{"compound": "Zr2TiS3Se3", "space_group": "R3", "method": "r2SCAN+rVV10", "average volume per atom [Å3/atom]": 23}
{"compound": "RbBrF6", "space_group": "R-3m", "system": "+1.5% biaxial strain in the (10-10) plane", "method": "HSE06 hybrid DFT", "average volume per atom [Å3/atom]": 18}
{"compound": "Mg2SiO4", "space_group": "P-3m1", "system": "+0.5% biaxial strain in the (0001) plane", "method": "r2SCAN meta-GGA", "average volume per atom [Å3/atom]": 10, "measured": "unstrained Mg2SiO4 (Pnma): volume 10.37 Å³/atom (295 K, diffraction)"}
{"compound": "Al₂CuBa", "space_group": "R3̄m", "method": "DFT (PBEsol)", "average volume per atom [Å3/atom]": 24}
{"compound": "Ru₂ZrSb", "space_group": "P4/mmm", "method": "r2SCAN meta-GGA", "average volume per atom [Å3/atom]": 17}
{"compound": "Ni₄PdCo", "space_group": "F4̄3m", "method": "MACE-MPA-0 (machine-learned potential)", "average volume per atom [Å3/atom]": 12}
{"compound": "L12 Pd₃Ti", "method": "r2SCAN meta-GGA", "average volume per atom [Å3/atom]": 15, "measured": "volume 13.94 Å³/atom (diffraction)"}
{"compound": "BiMg₄Sr₂Sb₃", "space_group": "Amm2", "method": "PET-OMAD-S (machine-learned potential)", "average volume per atom [Å3/atom]": 29}
{"compound": "Ta₄CN₃", "space_group": "Pm", "method": "HSE06 hybrid DFT", "average volume per atom [Å3/atom]": 12}
{"compound": "CsAuSe", "space_group": "Cmcm", "method": "DFT (PBEsol)", "average volume per atom [Å3/atom]": 35, "measured": "volume 35.34 Å³/atom (diffraction)"}
{"compound": "HgCd₄Te₅", "space_group": "I4̄m2", "method": "r2SCAN meta-GGA", "average volume per atom [Å3/atom]": 35}
{"compound": "HfZr3Pd2", "space_group": "P4mm", "system": "at 8 GPa", "method": "DFT (PBEsol)", "average volume per atom [Å3/atom]": 18}
{"compound": "LaNiGe₂Sn", "space_group": "I4mm", "method": "PET-OMat-S (machine-learned potential)", "average volume per atom [Å3/atom]": 21}
{"compound": "VW₂TaP₄", "space_group": "P6̄m2", "method": "r2SCAN meta-GGA", "average volume per atom [Å3/atom]": 14}
{"compound": "Cd₂Ir₃Zr₂", "space_group": "R3̄m", "system": "uniaxial strain ε = +2.4% along [11̄00]", "method": "HSEsol", "average volume per atom [Å3/atom]": 18}
{"compound": "AuFeF₆", "space_group": "R3̄", "system": "biaxially strained by -0.8% in the (101̄0) plane", "method": "DFT (PBEsol)", "average volume per atom [Å3/atom]": 15}